We ran r2SCANh on Ca2LaScCu2Se6 in P-1 (2/2 superlattice) and found that its computed energy band gap is 1.42 eV. When NbSnAs in P4/nmm is calculated with GGA-PBEsol, the computed energy band gap is 0.00 eV. When Ba4SbBiO in I4mm is calculated with MACE-MPA-0 (machine-learned potential), the elastic constant C44 is 12.12 GPa, the Voigt-Reuss-Hill Poisson ratio ν_VRH is 0.255, the longitudinal sound speed in the polycrystalline material is 2.941 km/s, the transverse sound velocity vt of the polycrystalline aggregate is 1.686 km/s and the ΘD (elastic) is 165.2 K. We ran r²SCAN on Sc3SiS2 in Immm and found that its ΔHf is -1.73 eV per atom. When Ni2PdPtSi2 in P2_1/m (2/2 superlattice) is calculated with mBEEF, the reflectance R at λ = 589 nm is 54.11 %, the n at 589 nm is 3.055, the optical extinction coefficient at a wavelength of 589 nm is 3.192, the n at 193 nm is 1.841 and the optical extinction coefficient at a wavelength of 193 nm is 1.976. When Au4CuIn in Cmmm is calculated with HSE12s, the computed energy band gap is 0.00 eV. When AgGa2S3Br in Cm is calculated with r²SCAN (remark: doubtful), the direction-averaged hole mass mh (harmonic mean) is 1.157 m_e. When Hf2Pd2Ni2ZnGa in P-4m2 (2/2 superlattice) is calculated with GGA-PBEsol, the atomic volume is 14.7 Å^3/atom. When CrMoP2 in P-3m1 (1/1 superlattice) is calculated with MACE-MPA-0 (machine-learned potential), the atomic volume is 13.5 Å^3/atom. When Hf2CdC in Cmcm is calculated with SOGGA (remark: doubtful: it includes the strain energy of another functional's geometry), the ΔHf is -0.64 eV per atom. When MnWP2 in P6_3/mmc is calculated with WC (remark: doubtful: it includes the strain energy of another functional's geometry), the ΔHf is -0.56 eV per atom. When IrRh2Al3 in P4/mmm is calculated with r2SCAN-L, the density of states within about 0.4 eV of the Fermi energy is 0.328 states/eV per atom. When BaZrAs2 in P6_3/mmc is calculated with SevenNet-0 (machine-learned potential), the ΔHf is -1.10 eV per atom. When ordered Sr0.5Ca0.5F2 in P4/nmm (2/2 superlattice) is calculated with HSE, the atomic volume is 15.0 Å^3/atom. When HfZr3Ti3In in P-6m2 (1/1 superlattice) is calculated with PET-OMat-S (machine-learned potential), the ΔHf is 0.01 eV per atom. When La2AgAuIn6 in P4mm (2/2 superlattice) is calculated with r²SCAN, the atomic volume is 25.5 Å^3/atom. We ran GGA-PBEsol on CsGeI3 in R3m (remark: doubtful: the k-mesh, or the interpolation on it, may be too coarse) and found that its a-axis length is 8.276 angstrom, its cell length c is 10.49 angstrom, its crystal density is 4.692 g/cm3, its average nearest-neighbor distance is 3.045 angstrom and its average distance between Ge and its 3 nearest neighbours is 2.772 angstrom. In the lab, CsGeI3 (R3m) shows a = 8.358, c = 10.61 Å (293 K, diffraction). When Ta3W3Au2 in R-3 (2 + 2 superlattice) is calculated with GGA-PBEsol, the density of states within about 0.4 eV of the Fermi energy is 0.908 states/eV per atom, the modulus of rigidity (Hill average) is 95.95 GPa, the VRH-averaged elastic modulus E is 254.9 GPa, the Voigt-Reuss-Hill Poisson ratio ν_VRH is 0.329, the longitudinal sound speed in the polycrystalline material is 4.490 km/s and the transverse sound velocity vt of the polycrystalline aggregate is 2.269 km/s. When ReSTe in F-43m is calculated with r²SCAN, the a-axis length is 10.14 angstrom, the crystal density is 8.823 g/cm3, the average nearest-neighbor distance is 2.497 angstrom and the average distance between Te and its 3 nearest neighbours is 2.818 angstrom. In experiments on it, a = 10.057 Å (diffraction). When a sheet of ZrSeHI (2L, θ = 180°, Se atop I) is calculated with HSEsol (remark: doubtful), the ionisation energy is 3.30 eV. When Sn4S4Se3Te in P3m1 is calculated with OFR2, the computed energy band gap is 0.00 eV. We ran r²SCAN on CaPbCu4O6 in Pmm2 (1/1 superlattice) and found that its density of states within about 0.4 eV of the Fermi energy is 0.299 states/eV per atom. When MnPtSe4 in C2/m is calculated with rMGGAC, the largest single-site spin moment (m_max) is 3.584 μ_B. When InAu2Sb in Amm2 is calculated with WC, the computed energy band gap is 0.00 eV.